Computed values

1. Co21B6Sb2 (Fm-3m): r²SCAN+DMFT at 600 K with a fixed double counting resistivity change with the assumed scattering rate scaled by 0.1 34 %, κ_el (DMFT, PM phase, T = 600 K) 14.7 W/mK
2. Ho2Al3Si2 (C2/m): r²SCAN volume per atom 18.7 Å³ per atom [measured: volume = 18.62 Å³/atom (diffraction)]
3. Gd2Os3Al (P63/mmc): r²SCAN magnetization M 2.12 μB/atom
4. columbite-type magnesium niobate: HSE06 theoretical minimum vertical gap between the valence and conduction bands 5.30 eV, theoretical E_g^SOC 5.30 eV, volumetric mass density 5.00 g/cc, energy relative to the most stable decomposition products -43 meV/atom [measured: optical gap = 4.2 eV (single crystal, 15 K, optical absorption edge), density = 4.99 g/cm³ (magnocolumbite)]